Relaxed structures from a DFT study of Co on La's site in La2O3 (P-3m1)

They can include metastable forms and reference structures, such as a clean host or a free molecule. Learned potentials proposed many of the starting structures, and made any amorphous part.

A periodic cell (1 Co, 23 La and 36 O atoms, charge -1, net moment 3 μB), relaxed in DD-RSH-CAM with forces of up to 0.12 eV/Å left:
60
Lattice="7.8705 0 -6.1266 -3.9353 6.8161 -6.1266 3.9353 6.8161 6.1266" pbc="T T T"
O 1.9 5.736 -8.319
O 5.945 5.74 -8.345
O 3.939 9.087 -7.898
La 3.943 4.549 -7.633
La 1.929 7.942 -7.589
La 5.937 7.919 -7.596
O 5.635 3.569 -6.274
O 3.926 6.655 -6.096
O 7.852 6.651 -6.089
O -0.129 6.913 -6.089
O 6.047 10.288 -6.094
La 3.934 9.088 -4.676
La 4.044 2.253 -4.606
La 5.915 5.58 -4.615
La 1.978 5.669 -4.604
La -2.002 5.784 -4.607
La -0.092 9.131 -4.617
La 7.879 9.099 -4.605
La 5.987 12.551 -4.619
O -0.029 4.548 -3.986
O 5.886 7.936 -4.048
O 1.961 7.976 -4.047
O 3.958 11.354 -4.046
O 6.126 1.257 -3.927
O 7.867 4.287 -3.929
O 3.919 4.511 -3.921
O -2.185 8.082 -3.931
O 7.911 11.359 -3.925
Co 7.871 2.27 -3.838
O 3.936 9.09 -2.276
O 3.971 2.207 -2.217
O 0.002 2.271 -2.167
O 1.937 5.712 -2.226
O 5.986 5.713 -2.191
O 9.765 5.684 -2.218
O -0.011 9 -2.193
O 7.861 9.045 -2.227
O 2.009 12.507 -2.226
La 1.997 7.957 -1.578
La 5.886 7.975 -1.577
La 3.924 11.335 -1.576
La 1.963 1.147 -1.519
La -0.005 4.532 -1.522
La 3.938 4.537 -1.502
La 7.883 4.585 -1.466
La 9.853 7.952 -1.523
La -0.009 11.361 -1.506
O 2.241 3.555 -0.152
O 3.986 6.868 -0.086
O 1.987 10.16 -0.085
O 5.841 10.242 -0.086
O -0.009 13.316 -0.148
O 5.776 3.502 0.029
O 8.023 6.884 0.038
La 1.897 5.592 1.52
La 5.889 5.68 1.522
La 3.937 9.09 1.5
O 1.984 7.92 2.139
O 5.923 7.978 2.143
O 3.918 4.577 2.202

A periodic cell (1 Co, 23 La and 36 O atoms, charge -4), relaxed in DD-RSH-CAM with forces of up to 0.12 eV/Å left:
60
Lattice="7.8705 0 -6.1266 -3.9353 6.8161 -6.1266 3.9353 6.8161 6.1266" pbc="T T T"
O 1.957 5.57 -8.367
O 5.936 5.781 -8.341
La 5.893 8.133 -7.832
La 3.976 4.523 -7.683
La 1.832 7.786 -7.633
O 3.782 8.949 -7.193
O 5.585 3.498 -6.295
O 0.054 6.6 -6.209
O 6.159 10.27 -6.117
O 3.824 6.341 -6.025
La 3.941 9.085 -4.777
La 5.828 5.583 -4.668
La 7.903 9.06 -4.676
La 1.973 5.645 -4.633
La -1.933 5.704 -4.623
La -0.041 9.317 -4.602
La 6 12.518 -4.642
La 3.965 2.217 -4.532
O -1.948 7.964 -4.162
O 5.881 7.916 -4.135
O 1.974 7.99 -4.123
O 3.988 11.344 -4.108
Co 8.896 2.853 -4.005
O 7.782 4.448 -4.037
O 7.958 11.356 -3.993
O -0.02 4.517 -3.895
O 3.912 4.457 -3.861
O 5.771 1.024 -3.82
O 5.941 5.699 -2.271
O 3.962 9.071 -2.292
O 7.823 9.052 -2.295
O 1.955 5.753 -2.25
O 0.131 9.056 -2.2
O 2.031 12.491 -2.186
O 0.001 2.306 -2.074
O 9.682 5.807 -2.111
O 3.892 2.216 -2.028
La 7.88 4.418 -1.671
La 5.901 7.933 -1.597
La 2.043 7.962 -1.579
La 3.928 11.303 -1.58
La -0.123 11.39 -1.576
La 0.051 4.592 -1.466
La 3.937 4.567 -1.489
La 9.811 8.037 -1.472
La 1.886 1.097 -1.427
O 2.125 3.702 -0.156
O -0.024 13.359 -0.194
O 4.056 6.929 -0.1
O 0.178 6.763 0.025
O 7.794 7.043 0.037
O 2.096 10.127 -0.013
O 5.804 10.174 -0.007
O 5.618 3.722 0.094
La 5.958 5.741 1.487
La 3.943 9.092 1.536
La 1.894 5.618 1.57
O 3.994 4.764 2.196
O 2.014 7.972 2.213
O 5.878 8.001 2.282

A periodic cell (1 Co, 23 La and 36 O atoms, charge -4, net moment 2 μB), relaxed in DD-RSH-CAM with forces of up to 0.11 eV/Å left:
60
Lattice="7.8705 0 -6.1266 -3.9353 6.8161 -6.1266 3.9353 6.8161 6.1266" pbc="T T T"
O 1.963 5.565 -8.4
O 5.934 5.735 -8.287
La 5.977 8.103 -7.837
La 3.953 4.512 -7.678
La 1.868 7.766 -7.626
O 3.844 8.95 -7.373
O 5.532 3.452 -6.261
O 0.091 6.522 -6.224
O 6.162 10.274 -6.134
O 3.754 6.375 -6.041
La 3.922 9.106 -4.812
La 5.752 5.612 -4.653
La 7.881 9.053 -4.69
La 6.01 12.516 -4.661
La -1.922 5.627 -4.618
La 1.944 5.646 -4.606
La -0.013 9.307 -4.604
La 3.965 2.215 -4.518
O -1.832 7.833 -4.185
O 5.852 7.923 -4.154
Co 8.986 2.923 -4.132
O 7.71 4.614 -4.099
O 1.987 7.971 -4.117
O 3.992 11.35 -4.132
O 7.945 11.339 -3.984
O 5.778 1.034 -3.818
O -0.01 4.498 -3.836
O 3.875 4.45 -3.834
O 7.805 9.047 -2.3
O 3.965 9.072 -2.335
O 1.947 5.717 -2.175
O 5.877 5.697 -2.233
O 0.174 9.092 -2.226
O 2.031 12.484 -2.193
O 9.663 5.836 -2.123
O 3.885 2.208 -1.969
O 0.012 2.309 -2.019
La 7.872 4.443 -1.71
La 5.883 7.946 -1.598
La 2.05 7.969 -1.57
La 3.94 11.295 -1.586
La -0.145 11.401 -1.613
La 3.928 4.543 -1.46
La 9.795 8.05 -1.456
La 1.881 1.051 -1.396
La 0.023 4.597 -1.422
O -0.031 13.352 -0.186
O 0.147 6.9 -0.055
O 4.032 6.971 -0.092
O 2.101 3.66 0.021
O 7.79 7.041 0.04
O 2.151 10.116 0.013
O 5.784 10.167 -0.014
O 5.691 3.663 0.09
La 5.974 5.745 1.481
La 1.902 5.676 1.568
La 3.954 9.088 1.554
O 4.002 4.801 2.152
O 2.012 8.006 2.234
O 5.886 7.987 2.309

A periodic cell (1 Co, 23 La and 36 O atoms, charge +2, net moment 2 μB), relaxed in DD-RSH-CAM with forces of up to 0.15 eV/Å left:
60
Lattice="7.8705 0 -6.1266 -3.9353 6.8161 -6.1266 3.9353 6.8161 6.1266" pbc="T T T"
O 5.901 5.741 -8.358
O 1.913 5.809 -8.291
O 3.927 9.145 -8.155
La 3.853 4.648 -7.676
La 5.893 7.946 -7.553
La 1.924 8.042 -7.551
O 5.73 3.451 -6.297
O 2.033 3.458 -6.1
O 7.829 6.739 -6.095
O 3.999 6.803 -6.123
O -0.128 6.914 -6.058
O 5.921 10.216 -6.149
La 3.923 2.28 -4.572
La -2.025 5.714 -4.637
La 1.996 5.651 -4.585
La 5.989 5.691 -4.588
La -0.017 9.031 -4.564
La 7.918 9.131 -4.564
La 5.946 12.617 -4.606
La 3.98 9.079 -4.54
O 7.852 4.09 -4.376
O -2.335 8.176 -4.054
O 6.194 1.4 -3.988
O -0.029 4.571 -3.987
O 4.018 4.567 -3.95
O 1.99 7.945 -3.964
O 3.964 11.364 -3.997
Co 7.861 2.226 -3.941
O 5.949 7.954 -3.918
O 7.832 11.402 -3.916
O 9.696 5.6 -2.293
O -0.002 2.29 -2.178
O 3.912 2.263 -2.183
O 1.984 5.646 -2.167
O 6.062 5.678 -2.199
O -0.027 8.954 -2.212
O 1.97 12.463 -2.203
O 3.961 9.102 -2.134
O 7.939 9.14 -2.13
La -0.022 4.578 -1.574
La 4.07 4.618 -1.563
La 1.922 1.077 -1.543
La 1.986 7.928 -1.523
La 9.886 7.857 -1.538
La 5.968 7.989 -1.503
La -0.047 11.317 -1.527
La 3.919 11.374 -1.545
La 7.916 4.542 -1.302
O 2.138 3.429 -0.166
O -0.129 13.319 -0.206
O 4.008 6.738 -0.08
O 5.863 3.417 -0.026
O 1.911 10.233 0.027
O 8.011 6.859 0.054
La 1.924 5.632 1.503
La 5.86 5.654 1.544
La 3.93 9.105 1.519
O 3.89 4.498 2.145
O 1.996 7.896 2.132
O 5.9 7.945 2.151

A periodic cell (1 Co, 23 La and 36 O atoms, charge +4, net moment 2 μB), relaxed in DD-RSH-CAM with forces of up to 0.37 eV/Å left:
60
Lattice="7.8705 0 -6.1266 -3.9353 6.8161 -6.1266 3.9353 6.8161 6.1266" pbc="T T T"
O 1.836 5.807 -8.407
O 5.873 5.75 -8.397
O 3.857 8.998 -8.335
La 3.87 4.622 -7.711
La 5.859 7.863 -7.508
La 1.943 7.9 -7.359
O 5.566 3.571 -6.286
O 3.929 6.823 -6.16
O 7.736 6.687 -6.085
O 1.929 10.103 -6.087
O 5.732 10.244 -6.056
O 2.043 3.473 -6.01
O 0.022 6.894 -6.041
O 7.615 0.4 -5.83
O 7.079 1.043 -4.854
La 3.847 2.391 -4.751
La -1.912 5.645 -4.603
La 5.938 5.607 -4.607
La 7.807 9.111 -4.616
La 5.7 12.36 -4.611
La 1.966 5.591 -4.47
La 0.102 9.028 -4.493
La 3.908 9.036 -4.487
O 8.001 4.19 -4.059
O -2.091 8.183 -4.07
O 7.814 11.445 -4.122
Co 8.292 2.429 -4.01
O -0.049 4.529 -3.89
O 3.975 4.594 -3.873
O 5.864 7.895 -3.943
O 3.793 11.319 -3.875
O 1.977 7.863 -3.819
O 4.1 2.188 -2.333
O 7.769 9.139 -2.257
O -0.023 2.221 -2.122
O 6.057 5.646 -2.138
O 9.823 5.684 -2.12
O -0.023 9.001 -2.058
O 1.966 5.532 -2.011
O 3.928 9.057 -2.048
O 1.84 12.578 -2.027
La 2.07 1.219 -1.634
La 9.695 8.05 -1.575
La -0.131 4.507 -1.462
La 4.094 4.516 -1.539
La 7.918 4.451 -1.462
La 5.886 7.936 -1.543
La -0.024 11.23 -1.513
La 3.851 11.363 -1.473
La 1.976 7.832 -1.427
O 2.098 3.467 -0.103
O 1.988 10.323 0.035
O 3.942 6.693 0.083
O 8.075 6.968 0.162
La 2.013 5.706 1.569
La 5.804 5.71 1.593
La 3.895 9.096 1.552
O 1.899 7.958 2.126
O 5.888 7.982 2.152
O 3.918 4.478 2.256

A periodic cell (1 Co, 23 La and 36 O atoms, charge +3, net moment 5 μB), relaxed in DD-RSH-CAM with forces of up to 0.19 eV/Å left:
60
Lattice="7.8705 0 -6.1266 -3.9353 6.8161 -6.1266 3.9353 6.8161 6.1266" pbc="T T T"
O 3.806 8.977 -8.5
O 1.864 5.839 -8.43
O 5.83 5.777 -8.386
La 3.862 4.602 -7.693
La 5.81 7.942 -7.577
La 1.947 7.933 -7.393
O 5.555 3.679 -6.237
O 3.909 6.922 -6.153
O 7.826 0.082 -6.096
O 1.961 10.106 -6.096
O 5.725 10.2 -6.148
O 2.046 3.531 -5.981
O 7.758 6.729 -6.042
O 0.059 6.874 -6.033
O 7.153 0.998 -5.189
La 3.817 2.419 -4.705
La 5.934 5.623 -4.602
La -2.014 5.703 -4.609
La 7.841 9.062 -4.557
La 5.799 12.432 -4.646
La 1.932 5.628 -4.455
La 0.12 9.035 -4.469
La 3.935 9.058 -4.484
Co 8.294 2.412 -4.258
O 7.958 4.209 -4.085
O -2.047 8.152 -4.008
O 7.806 11.364 -4.04
O -0.086 4.589 -3.894
O 5.878 7.911 -3.898
O 3.856 11.346 -3.909
O 3.948 4.637 -3.835
O 2.004 7.878 -3.773
O 4.03 2.232 -2.283
O 7.831 9.097 -2.172
O -0.018 2.316 -2.132
O 6.032 5.636 -2.12
O 9.788 5.666 -2.13
O -0.011 9.027 -2.067
O 1.889 12.538 -2.092
O 3.958 9.087 -2.029
O 1.933 5.516 -1.936
La 1.994 1.177 -1.593
La 7.894 4.382 -1.54
La 4.062 4.547 -1.511
La -0.194 4.58 -1.48
La 5.914 7.927 -1.513
La -0.018 11.27 -1.5
La 3.887 11.389 -1.499
La 1.993 7.871 -1.393
La 9.809 8.018 -1.421
O 3.943 6.691 0.036
O 1.962 10.299 0.025
O 8.038 7.013 0.223
O 1.853 2.964 0.282
La 1.992 5.716 1.607
La 5.854 5.724 1.573
La 3.881 9.15 1.569
O 5.849 8.002 2.148
O 3.923 4.5 2.225
O 1.952 7.944 2.164

A periodic cell (24 La and 36 O atoms), relaxed in DD-RSH-CAM:
60
Lattice="7.8705 0 -6.1266 -3.9353 6.8161 -6.1266 3.9353 6.8161 6.1266" pbc="T T T"
O 3.932 6.813 -12.221
O 1.962 5.67 -8.258
O 5.902 5.672 -8.263
O 3.927 9.08 -8.267
La 3.935 4.539 -7.609
La 1.952 7.943 -7.613
La 5.897 7.945 -7.615
O 1.966 3.387 -6.085
O 5.909 3.4 -6.092
O -0.012 6.816 -6.098
O 3.944 6.8 -6.092
O 7.888 6.795 -6.095
O 1.948 10.22 -6.089
O 5.902 10.222 -6.103
La 3.927 2.255 -4.57
La 7.869 2.263 -4.561
La -1.968 5.674 -4.566
La 1.971 5.668 -4.566
La 5.901 5.675 -4.568
La -0.003 9.082 -4.567
La 3.93 9.078 -4.568
La 7.873 9.087 -4.565
La 5.896 12.49 -4.57
O 5.901 1.124 -3.915
O 0 4.542 -3.923
O 3.938 4.535 -3.92
O 7.867 4.533 -3.915
O -1.97 7.943 -3.913
O 1.967 7.941 -3.922
O 5.902 7.949 -3.923
O 3.93 11.349 -3.922
O 7.868 11.357 -3.918
O -0.003 2.268 -2.141
O 3.931 2.267 -2.142
O 1.968 5.668 -2.142
O 5.903 5.676 -2.134
O 9.832 5.678 -2.136
O 0 9.077 -2.131
O 3.933 9.081 -2.141
O 7.868 9.085 -2.139
O 1.962 12.486 -2.137
La 1.965 1.133 -1.484
La -0.002 4.537 -1.484
La 3.936 4.537 -1.485
La 7.873 4.538 -1.488
La 1.966 7.937 -1.486
La 5.901 7.948 -1.483
La 9.837 7.948 -1.482
La -0.01 11.351 -1.483
La 3.926 11.354 -1.486
O 1.966 3.389 0.035
O 3.929 6.806 0.036
O 7.875 6.819 0.039
O 1.964 10.217 0.036
La 1.956 5.678 1.56
La 5.893 5.667 1.562
La 3.935 9.085 1.559
O 3.926 4.537 2.212
O 1.964 7.947 2.208
O 5.896 7.938 2.209

A periodic cell (1 Co, 23 La and 36 O atoms, charge +4, net moment 6 μB), relaxed in HSE06 with forces of up to 0.32 eV/Å left:
60
Lattice="7.8705 0 -6.1266 -3.9353 6.8161 -6.1266 3.9353 6.8161 6.1266" pbc="T T T"
O 1.843 5.804 -8.403
O 5.873 5.759 -8.403
O 3.85 8.997 -8.32
La 3.877 4.623 -7.706
La 5.855 7.869 -7.509
La 1.946 7.898 -7.355
O 5.583 3.572 -6.285
O 7.746 6.697 -6.086
O 3.934 6.807 -6.15
O 1.916 10.11 -6.073
O 5.736 10.235 -6.062
O 2.042 3.476 -6.017
O 0.011 6.888 -6.037
O 7.615 0.348 -5.853
O 7.065 1.046 -4.895
La 3.867 2.385 -4.748
La -1.92 5.65 -4.613
La 5.931 5.615 -4.612
La 7.811 9.105 -4.619
La 5.699 12.353 -4.609
La 1.967 5.583 -4.468
La 0.113 9.044 -4.502
La 3.908 9.035 -4.484
O 7.985 4.204 -4.064
O -2.105 8.203 -4.112
O 7.811 11.443 -4.123
Co 8.28 2.44 -4.019
O -0.054 4.527 -3.892
O 3.974 4.582 -3.867
O 5.864 7.898 -3.944
O 3.789 11.315 -3.866
O 1.976 7.859 -3.817
O 4.117 2.178 -2.337
O 7.773 9.14 -2.252
O -0.02 2.212 -2.118
O 6.05 5.645 -2.141
O 9.821 5.684 -2.123
O -0.034 9.004 -2.066
O 1.964 5.527 -1.991
O 3.925 9.06 -2.044
O 1.841 12.581 -2.014
La 2.075 1.224 -1.61
La 9.702 8.041 -1.571
La 4.092 4.5 -1.521
La 7.916 4.465 -1.457
La 5.889 7.935 -1.53
La -0.028 11.238 -1.505
La 3.854 11.365 -1.46
La -0.131 4.498 -1.446
La 1.97 7.845 -1.417
O 2.12 3.509 -0.131
O 1.978 10.309 0.031
O 3.949 6.707 0.088
O 8.036 6.932 0.151
La 3.903 9.093 1.543
La 2.016 5.704 1.552
La 5.814 5.722 1.591
O 1.905 7.958 2.128
O 5.902 7.994 2.161
O 3.924 4.484 2.26

A periodic cell (1 Co, 23 La and 36 O atoms, charge +3, net moment 5 μB), relaxed in HSE06 with forces of up to 0.29 eV/Å left:
60
Lattice="7.8705 0 -6.1266 -3.9353 6.8161 -6.1266 3.9353 6.8161 6.1266" pbc="T T T"
O 1.856 5.827 -8.392
O 5.852 5.781 -8.385
O 3.801 8.961 -8.401
La 3.878 4.6 -7.684
La 5.828 7.913 -7.537
La 1.919 7.917 -7.343
O 5.573 3.665 -6.247
O 3.931 6.875 -6.133
O 1.933 10.135 -6.09
O 5.723 10.218 -6.116
O 7.757 0.098 -6.045
O 2.038 3.484 -5.988
O 7.778 6.709 -6.047
O 0.01 6.898 -6.037
O 7.07 0.977 -5.114
La 3.84 2.391 -4.718
La 5.923 5.604 -4.626
La -1.999 5.691 -4.605
La 7.851 9.056 -4.56
La 5.788 12.416 -4.62
La 1.94 5.623 -4.468
La 0.069 9.066 -4.481
La 3.932 9.055 -4.478
Co 8.168 2.326 -4.129
O 7.97 4.136 -4.124
O -2.111 8.168 -4.069
O 7.813 11.361 -4.035
O -0.075 4.564 -3.902
O 3.951 4.602 -3.859
O 5.882 7.903 -3.913
O 3.845 11.336 -3.874
O 1.974 7.907 -3.819
O 4.07 2.198 -2.311
O 6.045 5.621 -2.155
O 7.821 9.088 -2.173
O -0.012 2.291 -2.121
O 9.778 5.667 -2.134
O -0.039 9.028 -2.058
O 1.948 5.576 -2.024
O 3.95 9.073 -2.029
O 1.883 12.563 -2.049
La 2.017 1.205 -1.572
La 7.91 4.413 -1.5
La 4.07 4.533 -1.516
La -0.135 4.551 -1.455
La 5.916 7.91 -1.514
La -0.03 11.282 -1.481
La 3.874 11.384 -1.47
La 1.975 7.882 -1.416
La 9.806 8.015 -1.438
O 2.14 3.481 -0.094
O 1.96 10.287 0.024
O 3.951 6.665 0.055
O 7.987 6.94 0.194
La 2.007 5.697 1.572
La 5.857 5.724 1.588
La 3.894 9.13 1.56
O 1.953 7.946 2.166
O 5.873 8.001 2.176
O 3.933 4.511 2.272

A periodic cell (1 Co, 23 La and 36 O atoms, charge +2, net moment 6 μB), relaxed in HSE06 with forces of up to 0.18 eV/Å left:
60
Lattice="7.8705 0 -6.1266 -3.9353 6.8161 -6.1266 3.9353 6.8161 6.1266" pbc="T T T"
O 5.903 5.747 -8.363
O 1.918 5.808 -8.278
O 3.929 9.138 -8.155
La 3.868 4.645 -7.666
La 5.892 7.946 -7.552
La 1.925 8.043 -7.549
O 5.743 3.456 -6.285
O 5.926 10.216 -6.151
O 2.037 3.456 -6.106
O 7.827 6.74 -6.085
O 4.009 6.802 -6.113
O -0.132 6.911 -6.056
La 3.933 2.285 -4.577
La -2.023 5.703 -4.648
La 1.988 5.655 -4.588
La 5.968 5.698 -4.598
La -0.019 9.039 -4.58
La 7.919 9.126 -4.566
La 5.951 12.616 -4.598
La 3.981 9.08 -4.543
O 7.844 4.072 -4.413
O -2.335 8.166 -4.068
O 6.176 1.391 -3.988
Co 7.864 2.22 -3.96
O -0.028 4.565 -3.988
O 1.991 7.951 -3.969
O 3.972 11.367 -3.994
O 4.004 4.569 -3.946
O 5.949 7.958 -3.914
O 7.834 11.397 -3.914
O 9.689 5.597 -2.304
O -0.003 2.287 -2.183
O 3.91 2.268 -2.173
O 1.977 5.654 -2.168
O 6.061 5.671 -2.2
O -0.031 8.959 -2.214
O 1.974 12.463 -2.203
O 3.961 9.1 -2.127
O 7.944 9.134 -2.123
La -0.025 4.566 -1.562
La 4.054 4.616 -1.551
La 1.918 1.084 -1.525
La 1.982 7.929 -1.522
La 9.892 7.862 -1.527
La 5.967 7.982 -1.495
La -0.048 11.318 -1.532
La 3.922 11.376 -1.537
La 7.916 4.542 -1.298
O 2.122 3.434 -0.154
O -0.119 13.317 -0.207
O 3.996 6.742 -0.074
O 5.862 3.417 -0.022
O 1.911 10.237 0.028
O 8.013 6.853 0.052
La 1.933 5.643 1.487
La 5.872 5.662 1.544
La 3.934 9.105 1.51
O 3.896 4.505 2.139
O 2 7.901 2.131
O 5.904 7.95 2.15

A periodic cell (1 Co, 23 La and 36 O atoms, charge -4), relaxed in HSE06 with forces of up to 0.13 eV/Å left:
60
Lattice="7.8705 0 -6.1266 -3.9353 6.8161 -6.1266 3.9353 6.8161 6.1266" pbc="T T T"
O 1.919 5.504 -8.362
O 6.046 5.794 -8.35
La 5.773 8.082 -7.923
La 4.024 4.6 -7.716
La 1.92 7.775 -7.748
O 3.763 9.103 -7.251
O 5.711 3.591 -6.348
O 0.092 6.607 -6.216
O 3.874 6.45 -6.058
O 6.169 10.243 -6.096
La 3.975 9.073 -4.793
La 5.846 5.582 -4.672
La 1.952 5.654 -4.669
La 7.884 9.019 -4.671
La 3.861 2.229 -4.561
La -1.968 5.728 -4.619
La 0.027 9.279 -4.64
La 6.061 12.491 -4.618
O -1.927 8.019 -4.297
Co 8.83 2.852 -4.137
O 5.882 7.908 -4.098
O 1.986 7.986 -4.132
O 3.969 11.333 -4.122
O 8.005 11.262 -3.993
O 5.639 1.009 -3.942
O 7.761 4.41 -3.901
O -0.025 4.492 -3.936
O 3.895 4.455 -3.915
O 1.934 5.736 -2.262
O 5.877 5.709 -2.259
O 3.931 9.058 -2.295
O 0.05 9.021 -2.236
O 7.839 9.057 -2.231
O 2.024 12.489 -2.153
O 3.889 2.226 -2.051
O 9.717 5.771 -2.075
O 0.006 2.27 -2.049
La 2.006 7.957 -1.59
La 5.888 7.957 -1.575
La 3.92 11.286 -1.568
La 0.017 4.553 -1.458
La 3.901 4.566 -1.507
La 7.804 4.574 -1.527
La -0.076 11.353 -1.524
La 1.916 1.095 -1.382
La 9.811 8.026 -1.431
O 2.122 3.673 -0.063
O 3.952 6.923 -0.067
O 7.683 6.925 -0.065
O 2.025 10.066 -0.056
O 0.014 13.318 -0.135
O 5.779 10.112 0.031
O 5.601 3.77 0.096
O 0.15 6.681 0.117
La 5.925 5.718 1.521
La 3.914 9.072 1.541
La 1.889 5.637 1.597
O 3.955 4.7 2.252
O 1.997 7.949 2.269
O 5.852 7.977 2.302

A periodic cell (1 Co, 23 La and 36 O atoms, charge -3, net moment 3 μB), relaxed in HSE06:
60
Lattice="7.8705 0 -6.1266 -3.9353 6.8161 -6.1266 3.9353 6.8161 6.1266" pbc="T T T"
O 1.95 5.598 -8.352
O 5.942 5.782 -8.311
La 5.953 8.094 -7.77
La 3.962 4.533 -7.662
La 1.863 7.825 -7.642
O 3.847 8.994 -7.371
O 5.592 3.497 -6.282
O 0.018 6.647 -6.178
O 6.163 10.265 -6.108
O 3.84 6.421 -6.015
La 3.943 9.072 -4.787
La 5.811 5.587 -4.654
La 7.886 9.074 -4.663
La 1.966 5.646 -4.624
La -1.951 5.71 -4.619
La 0.006 9.259 -4.624
La 5.993 12.527 -4.639
La 3.968 2.218 -4.545
Co 8.802 2.82 -4.388
O 7.8 4.457 -4.057
O 5.876 7.904 -4.107
O -2.011 7.991 -4.119
O 1.986 7.965 -4.106
O 3.989 11.33 -4.11
O 7.953 11.362 -3.963
O -0.03 4.532 -3.886
O 3.905 4.463 -3.856
O 5.787 1.055 -3.833
O 7.822 9.046 -2.259
O 3.96 9.066 -2.296
O 1.943 5.71 -2.197
O 5.927 5.672 -2.229
O 0.128 9.057 -2.248
O 2.036 12.486 -2.211
O 0.014 2.313 -2.071
O 9.719 5.808 -2.15
O 3.878 2.228 -2.027
La 7.902 4.476 -1.631
La 5.893 7.936 -1.586
La 2.029 7.956 -1.561
La 3.934 11.302 -1.571
La -0.08 11.385 -1.562
La 3.925 4.548 -1.469
La 0.004 4.583 -1.456
La 1.895 1.072 -1.435
La 9.824 8.041 -1.444
O 0.012 13.35 -0.176
O 3.989 6.907 -0.076
O 2.108 3.644 0.021
O 0.118 6.859 -0.019
O 7.83 6.96 0.022
O 2.082 10.153 -0.017
O 5.797 10.187 -0.009
O 5.667 3.62 0.106
La 5.958 5.715 1.484
La 3.949 9.11 1.538
La 1.938 5.693 1.561
O 3.974 4.718 2.184
O 2.012 7.998 2.221
O 5.884 7.979 2.254

A periodic cell (1 Co, 23 La and 36 O atoms, charge -3, net moment 1 μB), relaxed in HSE06 with forces of up to 0.11 eV/Å left:
60
Lattice="7.8705 0 -6.1266 -3.9353 6.8161 -6.1266 3.9353 6.8161 6.1266" pbc="T T T"
O 1.953 5.595 -8.358
O 5.941 5.767 -8.298
La 5.945 8.074 -7.797
La 3.96 4.523 -7.659
La 1.864 7.819 -7.65
O 3.845 8.992 -7.362
O 5.6 3.487 -6.283
O 0.024 6.65 -6.182
O 6.167 10.267 -6.136
O 3.838 6.422 -6.018
La 3.936 9.073 -4.796
La 5.811 5.592 -4.656
La 7.884 9.076 -4.667
La 1.966 5.645 -4.621
La -1.941 5.708 -4.613
La -0.01 9.254 -4.636
La 5.991 12.523 -4.644
La 3.967 2.216 -4.546
Co 8.9 2.876 -4.217
O 5.872 7.914 -4.108
O -1.979 7.965 -4.096
O 1.981 7.968 -4.105
O 3.987 11.33 -4.11
O 7.798 4.497 -4.049
O 7.949 11.361 -3.966
O -0.025 4.523 -3.88
O 3.903 4.461 -3.86
O 5.789 1.048 -3.841
O 7.818 9.043 -2.262
O 3.952 9.07 -2.297
O 1.94 5.713 -2.196
O 5.916 5.68 -2.226
O 9.732 5.78 -2.151
O 0.11 9.078 -2.249
O 2.038 12.493 -2.209
O 0.006 2.302 -2.067
O 3.885 2.229 -2.036
La 7.88 4.475 -1.665
La 5.884 7.941 -1.588
La 2.019 7.961 -1.572
La 3.936 11.305 -1.573
La -0.058 11.395 -1.561
La 3.92 4.548 -1.472
La 9.816 8.026 -1.455
La 1.9 1.084 -1.425
La 0.007 4.571 -1.443
O 0.02 13.358 -0.178
O 3.981 6.91 -0.076
O 2.105 3.632 0.005
O 0.107 6.866 -0.031
O 7.83 6.953 0.015
O 2.074 10.156 -0.029
O 5.796 10.185 -0.013
O 5.668 3.632 0.099
La 1.933 5.684 1.545
La 5.953 5.718 1.483
La 3.944 9.105 1.539
O 3.971 4.713 2.188
O 2.005 7.991 2.216
O 5.879 7.982 2.256

A periodic cell (1 Co, 23 La and 36 O atoms, charge -2, net moment 2 μB), relaxed in HSE06 with forces of up to 0.12 eV/Å left:
60
Lattice="7.8705 0 -6.1266 -3.9353 6.8161 -6.1266 3.9353 6.8161 6.1266" pbc="T T T"
O 1.948 5.637 -8.313
O 5.935 5.726 -8.318
O 3.908 9.067 -7.966
La 3.965 4.522 -7.65
La 1.921 7.908 -7.73
La 5.93 7.969 -7.659
O 5.637 3.527 -6.286
O 3.916 6.664 -6.08
O -0.065 6.769 -6.13
O 6.046 10.188 -6.139
La 3.935 9.047 -4.717
La 3.951 2.228 -4.6
La 5.866 5.582 -4.643
La -1.977 5.735 -4.608
La 1.941 5.668 -4.647
La 7.88 9.055 -4.624
La -0.04 9.152 -4.646
La 5.967 12.506 -4.625
O 1.957 7.96 -4.06
O 3.97 11.324 -4.064
O 3.888 4.502 -3.951
O 7.857 4.454 -3.962
O 5.891 7.905 -4.045
O -2.03 8.015 -3.994
O 7.919 11.332 -3.951
O 5.767 1.035 -3.936
Co 8.543 2.662 -3.856
O -0.03 4.519 -3.944
O 3.93 9.062 -2.297
O 3.9 2.235 -2.151
O 1.923 5.712 -2.245
O 5.91 5.674 -2.226
O 9.784 5.701 -2.152
O 0.03 9.037 -2.223
O 7.846 9.032 -2.219
O 2.026 12.478 -2.222
O -0.008 2.262 -2.116
La 1.987 7.945 -1.57
La 5.881 7.93 -1.571
La 3.94 11.306 -1.568
La 1.928 1.098 -1.472
La 0.006 4.523 -1.482
La 3.898 4.537 -1.524
La 7.844 4.557 -1.524
La 9.835 7.974 -1.457
La -0.01 11.355 -1.524
O 0.048 13.314 -0.152
O 2.169 3.623 -0.126
O 3.946 6.866 -0.073
O 5.794 3.507 0.031
O 0.042 6.767 0.002
O 7.811 6.84 -0.042
O 2.02 10.143 -0.049
O 5.798 10.18 -0.046
La 1.935 5.63 1.534
La 5.922 5.676 1.497
La 3.925 9.081 1.519
O 3.943 4.59 2.186
O 1.983 7.936 2.203
O 5.876 7.947 2.195
